Simulation summary

DD-r²SCANH gives orthorhombic CsAuZnTe2 (No. 67) a calculated band gap of 2.6 eV.

r²SCAN predicts that rhombohedral In3Al4P7 (No. 160) (in the In3Al4As7 lattice) has a mean nearest-neighbour distance of 2.484 Å and a mean distance between the phosphorus site and the 4 closest atoms of 2.539 Å.

PBEsol+U+SOC gives rhombohedral GdRhH6 (No. 166) a calculated band gap of 0.7 eV.

PET-OMAD-S (machine-learned potential) predicts that trigonal InGaNBi (No. 156) (remark: without LO-TO splitting) has a maximum zone-center phonon frequency (no LO-TO splitting) of 512 cm^-1.

AM05 gives tetragonal TiTa2 (No. 139) an average DOS within approximately ±0.2 eV of the Fermi level of 1.808 states/eV per atom and a mean carrier speed at the Fermi energy of 3.428 10⁵ m/s.

r²SCAN predicts that monoclinic ScGaO3 (No. 12) has a density of 4.434 g/cm3, a unit-cell edge length a of 11.49 Å, a unit cell dimension b of 3.176 Å and a β angle of the conventional unit cell of 104.3 °.

PBEsol predicts that tetragonal MoRu2Cu (No. 139) (remark: without LO-TO splitting) has a maximum zone-center phonon frequency (no LO-TO splitting) of 228 cm^-1.

PBEsol+DMFT predicts that Mg2V3O8 (P63mc) (remark: doubtful: the cells may differ in a second way, such as a distortion that only some of them made, so their differences needn't come from the stated change) has a calculated band gap of 0.0 eV.

PBEsol predicts that ZrTiVS6 (P3m1) (on the lattice of ZrTiSnS6) has a magnetic moment of 0.1 μB/atom.

PBEsol predicts that rhombohedral KNaSn2Cl6 (No. 146) has a mh* (harmonic average over directions) of 0.650 m0, a G_Hill of 2.96 GPa, a Hill Young's modulus EH of 8.27 GPa, an elastic stiffness constant C11 of 18.57 GPa and an elastic stiffness constant C12 of 14.09 GPa.

PBEsol+U gives ZnTe (F-43m) (+3% shear strain between [001] and [110]) a lowest ω_opt(Γ) (< 0 if imaginary) of 179.4 cm^-1.

LDA predicts that monoclinic SnCl2 (No. 12) has a volume per atom of 25 Å3/atom. Experimentally, SnCl2 (Pnma) has a volume of 26.49 Å³/atom (diffraction).